DFT results

WC run on BiCu (space group P63/mmc), (11-20) surface, 6.6 Å film finished: vacuum work function = 4.3 eV
PET-MAD-S 1.6 (machine-learned potential) run on Cs2SnI6 (space group Fm-3m) finished: atomic volume = 45 Å³/atom [lab value: volume = 43.67 Å³/atom (293 K, diffraction)]